Simulation summary

- TeO2, slab cut parallel to the (001) plane, thickness t ≈ 9 Å: HSE06@PBE VBM depth below vacuum 6.17 eV
- Tl2O, point defect N_O in a sheet, substitution level 1/12: DFT (PBEsol) VBM depth below vacuum 4.65 eV
- orthorhombic Na3LiCu4O4 (Imm2): PBEsol+U (remark: doubtful) hole eff. mass (directional harmonic avg.) 4.787 m0
- Zn2PI (P3m1), (11-20) surface, 6.0 Å film: DFT (PBEsol) surface energy per unit area 0.35 J m⁻²
- rock-salt LiCl (Fm-3m), (001) surface, 5.1 Å film: DFT-LDA calculated minimum direct band gap 5.969 eV [experiment: bulk LiCl (rock salt, Fm-3m): band gap 9.4 eV (mostly low-temperature values)]
- rhombohedral CrBr3 (R-3), 2D slab, 2-layer slab: r2SCAN+rVV10 energy of cleavage 0.23 J m⁻²
- trigonal Al2Cu (P-3m1), point defect V_Al^{×}, 27-atom simulation cell, Cu-rich chemical potentials: DFT (PBE) formation enthalpy 1.04 eV
- zabuyelite (Li2CO3) (C2/c): DFT (PBE) lattice parameter along the a axis 8.373 Å, b 5.016 Å, length of lattice vector c 6.320 Å [experiment: a = 8.361, b = 4.977, c = 6.196 Å (298 K, neutron powder diffraction, on the paper's own axes)]
- (010)-oriented orthorhombic RuCoCuAl3 surface (Amm2), film thickness 6.2 Å: DFT (PBE) total magnetic moment per atom 0.02 μB/atom
- δ′-NbN (P63/mmc), neutral Nb vacancy, 36-atom cell, N-rich: r2SCAN meta-GGA formation enthalpy -0.37 eV
- (11-20)-oriented rhombohedral Li3AgPCl surface (R3m), film thickness 3.5 Å: DFT (PBEsol) electron affinity 2.09 eV
- orthorhombic InGa2AlP4 (Amm2), point defect Al_In^{×}, vs. pure elements, 32 atoms/cell: r2SCAN meta-GGA formation enthalpy -0.98 eV
- BaMg2Sb2 (P-3m1), (10-11) surface, 14.9 Å film: DFT (PBE) VBM depth below vacuum 4.59 eV
- trigonal Ge3C (P-3m1), point defect Sb_Ge (next to 4 Ge), substitution level 1/24: PBE+D3(BJ) (remark: doubtful: it includes the strain energy of another functional's geometry) ΔE_sub 1.42 eV
- hexagonal ordered W0.5Mo0.5S2 (P-6m2): PBE+D3(BJ) lattice parameter along the a axis 3.152 Å, length of lattice vector c 12.12 Å
- NiAl, (110) film, about 8 Å thick, with Si for the outermost Al: vdW-DF density of electronic states g(E) within roughly 0.2 eV on either side of the Fermi level 0.449 states/eV per atom